Simulation summary

RuCu5 [P4/mmm]
functional: HSE06
E_f: 0.14 eV atom⁻¹

TaW5Re [Fmm2]
functional: MACE-MPA-0 (machine-learned potential)
E_f: 0.00 eV atom⁻¹

PuSe [Pm-3m]
functional: BLYP
ΘD (elastic): 172.4 K

KFeAlH6 [P312]
functional: MACE-MPA-0 (machine-learned potential)
bulk modulus B0: 54 GPa

C2H10N2O5 [P21212], at 2 GPa
functional: rVV10
remark: doubtful: two programs disagree under rVV10
directional harmonic mean hole mass ⟨1/mh*⟩⁻¹: 4.167 m_0

Mg2PbO4 [C2/m]
functional: CAM-B3LYP
calculated Eg: 5.67 eV

Nb4IrRhAl6 [P-3m1]
functional: LDA
DOS near EF (about ±0.4 eV): 0.560 states/eV per atom

Mn2Fe2Ge2N [C2/m]
functional: MS-PBEl
DOS near EF (about ±0.2 eV): 0.657 states/eV per atom
spin polarisation near the Fermi level: -17.27 %
largest atomic spin magnetic moment: 2.064 μ_B

Au8In [I4/mmm], ε = -2.25% along [110], all other strain components zero
functional: PBEsol
calculated Eg: 0.00 eV

Ni9InSn2 [P-6m2]
functional: PET-OMat-S (machine-learned potential)
Voigt–Reuss–Hill shear modulus: 21.29 GPa
aggregate Young's modulus Y (VRH): 60.32 GPa
second-order elastic constant C11: 117.8 GPa
second-order elastic constant C12: 110.0 GPa
second-order elastic constant C13: 127.6 GPa
second-order elastic constant C33: 207.3 GPa

Sn2Si2CGe3 [Cmm2], +1.5% shear strain between [001] and [010]
functional: PBEsol
calculated Eg: 0.00 eV

Ba2LaRuO6 [R-3], +0.8% uniaxial strain along [1-100]
functional: HSE06
largest atomic spin magnetic moment: 2.196 μ_B
energy relative to the unstrained structure: 0.049 meV per atom
uniaxial stress (tension positive): 0.648 GPa
lab value: unstrained Ba2LaRuO6 (P-1): ordered moment 1.96 μB (powder, for Ru, neutron diffraction)

Bi2Ga2Te3S3 [Pm]
functional: r²SCAN+D3(BJ)
remark: doubtful: the gap is so narrow that the bands may be inverted
electron effective mass m*: 0.19 m_0

Mg2PbCl6 [P-31m]
functional: PBEsol
bulk modulus B0: 38 GPa

Cs6TaNbS8 [P-43m]
functional: HLE17
electron effective mass m*: 1.78 m_0

C26H12S8 [P-1]
functional: rVV10
remark: doubtful
directional harmonic mean hole mass ⟨1/mh*⟩⁻¹: 1.125 m_0